Computed values

polar Pca2₁ HfO$_2$ containing Ca on 6.25% of cation sites together with compensating O-site vacancies on 3.12% of O sites, (001) film at +2% biaxial strain, one quasi-random Hf30Ca2O62 cell by DFT (LDA) (remark: not checked against measurements) -> lattice constant a 5.294 Å, lattice constant b 5.080 Å, lattice constant c 4.972 Å
δ-Al$_3$Pd$_2$ by DFT-PBEsol -> lattice constant a 4.206 Å, lattice constant c 5.1489 Å; vs lab value: a = 4.227, c = 5.167 Å
wurtzite AlN with Ca on 8.33% of the cation sites and O on 8.33% of the anion sites, stress-free, one quasi-random Al44Ca4N44O4 cell by r2SCAN+rVV10 (remark: not checked against measurements) -> lattice constant a 3.157 Å, lattice constant c 5.000 Å
sphalerite-type AlN with Yb occupying 16.7% of the cation sublattice, stress-free, one quasi-random Al40Yb8N48 cell by DFT-r2SCAN (remark: not checked against measurements) -> lattice constant a 4.499 Å